{"compound": "Ta₂N₃(10-1) slab", "space_group": "#11", "method": "r²SCAN", "workfunction [eV]": 4.49}
{"compound": "θ-copper dialuminide(211) slab", "space_group": "#140", "method": "r²SCAN", "workfunction [eV]": 4.19}
{"compound": "Ga₂Au₃Rb(101) slab", "space_group": "#62", "method": "r²SCAN", "workfunction [eV]": 2.94}
{"compound": "Ga₂Ru₃Hf(11-20) slab", "space_group": "#164", "method": "r²SCAN", "workfunction [eV]": 4.57}
{"compound": "MoTi₄N₄(310) slab", "space_group": "#87", "method": "r²SCAN", "workfunction [eV]": 3.03}
{"compound": "ZnCo₃N(310) slab", "space_group": "#221", "method": "r²SCAN", "workfunction [eV]": 4.48}
{"compound": "HfNi₂Sb(11-20) slab", "space_group": "#194", "system": "spin-unpolarized", "method": "r²SCAN", "workfunction [eV]": 4.40}
{"compound": "ordered FeGa₀.₂Al₀.₈(111) slab", "space_group": "#123", "method": "r²SCAN", "workfunction [eV]": 4.51}
{"compound": "Sr (strontium)", "space_group": "#225", "system": "(111) surface", "lab value": "Sr (Fm-3m): work function = 2.59 eV (experimental value quoted from Michaelson's 1977 compilation)", "method": "r²SCAN", "workfunction [eV]": 2.69}
{"compound": "CoBa₄O₆(11-20) slab", "space_group": "#167", "system": "spin-unpolarized", "method": "r²SCAN+rVV10", "workfunction [eV]": 2.63}
{"compound": "AlHf₂(001) slab", "space_group": "#140", "method": "PBEsol", "workfunction [eV]": 4.49}
{"compound": "In4PbBi3", "space_group": "I4/mcm", "system": "(111) surface", "method": "r²SCAN+rVV10", "workfunction [eV]": 4.11}
{"compound": "Au₄Ba₃Sb₄(100) slab", "space_group": "#12", "method": "r²SCAN+rVV10", "workfunction [eV]": 4.58}
{"compound": "OsSn₂Pt₃Te₆(0001) slab", "space_group": "#164", "method": "r²SCAN+rVV10", "workfunction [eV]": 4.69}
{"compound": "Ga₄Au₄Sr₃(107) slab", "space_group": "#71", "method": "r²SCAN", "workfunction [eV]": 3.48}
{"compound": "ZrSc₂O(021) slab", "space_group": "#65", "method": "r²SCAN", "workfunction [eV]": 3.17}
{"compound": "orthorhombic palladium monogermanide(111) slab", "method": "RPBE", "workfunction [eV]": 4.43}
{"compound": "MoGe₂ (molybdenum digermanide)", "space_group": "#180", "system": "(11-20) surface", "method": "r²SCAN", "workfunction [eV]": 4.36}
{"compound": "Bi₃CuZr₅(21-30) slab", "space_group": "#193", "method": "r²SCAN+rVV10", "workfunction [eV]": 3.99}
{"compound": "Lu2Se", "space_group": "P63/mmc", "system": "(20-21) surface", "method": "r²SCAN", "workfunction [eV]": 3.79}
{"compound": "AlCo₂Si₂(0001) slab", "space_group": "#164", "system": "spin-unpolarized", "method": "r²SCAN", "workfunction [eV]": 5.07}
{"compound": "cubic Laves phase Ir₂Nd(311) slab", "method": "PBEsol", "workfunction [eV]": 3.84}
{"compound": "PdCaSb(201) slab", "space_group": "#62", "method": "r²SCAN", "workfunction [eV]": 3.45}
{"compound": "MoHf₂Si₂(111) slab", "space_group": "#127", "method": "r²SCAN", "workfunction [eV]": 4.29}
{"compound": "AlZr₂Ge(111) slab", "space_group": "#11", "method": "r²SCAN", "workfunction [eV]": 4.28}
{"compound": "YCuSi2", "space_group": "Cmcm", "system": "(110) surface", "method": "r²SCAN", "workfunction [eV]": 2.97}
{"compound": "HgSr₃O(310) slab", "space_group": "#221", "method": "r²SCAN+rVV10", "workfunction [eV]": 2.75}
{"compound": "Ir₈TaAs₂₃(010) slab", "space_group": "#6", "method": "r²SCAN", "workfunction [eV]": 4.97}
{"compound": "ZnNi₆Mn(101) slab", "space_group": "#123", "method": "r²SCAN", "workfunction [eV]": 4.41}
{"compound": "Al₃Y₂Si(110) slab", "space_group": "#25", "method": "r²SCAN", "workfunction [eV]": 4.00}
{"compound": "Cu₁₃Pd₂(113) slab", "space_group": "#2", "method": "r²SCAN", "workfunction [eV]": 4.82}
{"compound": "AcGaN", "space_group": "P4/nmm", "system": "(110) surface", "method": "r²SCAN", "workfunction [eV]": 2.17}